First-principles data

Pd was studied in DFT-PBE, where its volume equals 15.4 Å³/atom. Experiment gives it a volume of 14.75 Å³/atom (diffraction).

Within DFT-PBEsol, InGa5SbAs5 (P3m1, #156) is found to have a volume of 24.6 Å³/atom.